Task: estimate the r2SCANh result for Hg4MgSeTe4 (space group I-4) (+1.5% uniaxial strain along [110]).
Answer: theoretical smallest direct gap 0.470 eV

Task: estimate the PBE+D3(BJ) result for AlBN$_{2}$ (space group P-3m1, no. 164).
Answer: theoretical smallest direct gap 2.131 eV

In experiments on SrTe (Fm-3m), the smallest direct gap is 3.6 eV (optical spectroscopy).
Task: estimate the GW (G0W0 from PBE) result for rock-salt SrTe (space group Fm-3m).
Answer: theoretical smallest direct gap 3.550 eV

Task: estimate the PBEsol0 result for GeSi$_{3}$ (space group P3m1, no. 156) ((10-10) biaxial strain, ε = -1%).
Answer: theoretical smallest direct gap 2.030 eV

In the lab, PbI2 (P-3m1) shows a band gap of 2.34 eV (298 K).
Task: estimate the r2SCAN result for 6H-PbI$_{2}$ (space group P3m1, no. 156).
Answer: theoretical smallest direct gap 2.630 eV

Task: estimate the PBE+D3(BJ) result for HfSSe (space group P3m1) (+3% biaxial strain in the (0001) plane).
Answer: theoretical smallest direct gap 1.433 eV

Q: What does HSE06 give for a 2D sheet of BiSb$_{3}$S$_{6}$ (biaxial in-plane strain ε = +0.8%)?
A: The theoretical smallest direct gap is 1.495 eV.

Task: estimate the PBE0@PBE result for a sheet of InSe (+1.2% uniaxial strain in its plane, at right angles to a shortest lattice vector).
Answer: theoretical smallest direct gap 2.748 eV

In experiments on unstrained ZrTiO4 (alloy, Pbcn), the band gap is 3.65 eV (diffuse reflectance at room temperature).
Q: What does HSE03 give for ZrTiO$_{4}$ (space group P2$_{1}$2$_{1}$2, no. 18) ((010) biaxial strain, ε = -1.5%)?
A: The theoretical smallest direct gap is 3.964 eV.

Q: What does mBJ give for NaInS$_{2}$ (space group R-3m, no. 166) ((0001) biaxial strain, ε = +1%)?
A: The theoretical smallest direct gap is 3.360 eV.

Q: What does B3LYP give for NaAg$_{2}$SbTe$_{4}$ (space group I-42m, no. 121)?
A: The theoretical smallest direct gap is 1.232 eV.

Measurements on GeO2 (rutile, P42/mnm) find an optical gap of 5.35 eV (direct-allowed transition).
Q: What does PBE give for cristobalite-type GeO$_{2}$ (space group P4$_{1}$2$_{1}$2, no. 92)?
A: The theoretical smallest direct gap is 3.118 eV.